Computed values

At the VASP (PBEsol with hybrid band edges) level, GaAs–GaP alloy (20% GaP) doped with Be to 10^17.25 cm⁻³, grown at 800 °C, anion share 0.5 and a hydrogen partial pressure of 10^−1 bar, with a post-growth anneal at 550 °C shows an acceptor level of 0.0240 eV and a supersaturation of -1.09 eV.
According to r²SCAN+rVV10, TiNiAs [F-43m] has a formation energy of -0.70 eV per atom.
According to DFT-r2SCAN, MoCrAl2B2 (001) [Amm2] (spin polarization neglected) has a surface energy of 1.82 J/m².
At the DFT-PBE level, the (101) surface of Pt2HgIn [I4/mmm] shows a work function of 4.19 eV.
At the DFT-r2SCAN level, beta-AlH3 shows a computed band gap of 3.84 eV. Experiment gives AlH3 (R-3c) an optical gap of 3.72 eV (powder, UV-vis diffuse reflectance absorption edge).
At the r²SCAN+rVV10 level, a V_Cd^× center in defect chalcopyrite CdAl2Se4 (Cd-rich regime) shows a formation energy of 3.82 eV.
According to DFT-PBE, LiRh (10-11) [P-6m2] has a surface energy of 1.44 J/m².
At the DFT-HSE06 level, TlSbO2 [C2/c] shows a computed band gap of 1.79 eV.
At the DFT-r2SCAN level, Ti2CH [P3m1] shows a density of 4.41 g/cm³, an energy above competing phases of 12 meV/atom, a cohesive energy of 5.62 eV/atom and a states at Fermi level of 0.52 per eV per atom.
At the r²SCAN+rVV10 level, Cs3ScCl6 [P21/c] (spin polarization neglected) shows a formation energy of -2.45 eV per atom.
According to DFT-r2SCAN, Tm5Pd2Cd [I4/mcm] has a formation energy of -0.60 eV per atom.
According to r²SCAN+rVV10, NiIn2 [Fm-3m] has a volume of 19.2 Å³ per atom.
According to r²SCAN+rVV10, TlPd2S3 [R-3m] has a density of 6.68 g/cm³, an energy above competing phases of 6 meV/atom and a cohesive energy of 3.86 eV/atom.
According to DFT-r2SCAN, beta-WB [Cmcm] has a formation energy of -0.36 eV per atom. In experiments on WB (I41/amd), the formation enthalpy is -17 kcal/mol (298 K).
According to DFT-r2SCAN, ZrPt5Al2 [P4/mmm] has a computed band gap of 0.00 eV.
At the DFT-r2SCAN level, Hf3Ru2Au4 [I4/mmm] shows a formation energy of -0.53 eV per atom.
According to PET-MAD, on structures that it relaxed and DFT didn't, NdMgNi2 (001) [Pmma] (remark: on (001), nearest to Mg and Ni) has a barrier to splitting gaseous N2 by a learned potential, which relaxed the structures of 0.15 eV, a barrier to splitting adsorbed N2 by a learned potential, which relaxed the structures of 1.41 eV, a transition-state energy for splitting N2 by a learned potential, which relaxed the structures of 0.15 eV and an energy of N2's fragments side by side by a learned potential, which relaxed the structures of -0.67 eV.
According to DFT-HSE06, Cu2ZrTe3 [C2/m] has a computed band gap of 0.30 eV.
At the DFT-HSE06 level, Na2O2 [P63/mmc] shows a computed least direct gap of 3.89 eV.
According to DFT-r2SCAN, NiCuSi [Pnma] has a magnetic moment of 0.00 μB per atom.
At the DFT-r2SCAN level, NaLa [P4/nmm] shows a volume of 37.2 Å³ per atom.
According to DFT-PBE, L12 Pt3Zn (110) [Pm-3m] has a surface energy of 1.67 J/m².
At the DFT-HSE06 level, Ra2CuO2I [R-3m] shows a computed least direct gap of 3.58 eV.
According to G0W0@r²SCAN, LiGaO2 [Pna21] has a computed band gap by G0W0 of 6.23 eV. Experiment gives it a band gap of 5.6 eV (powder, optical band gap).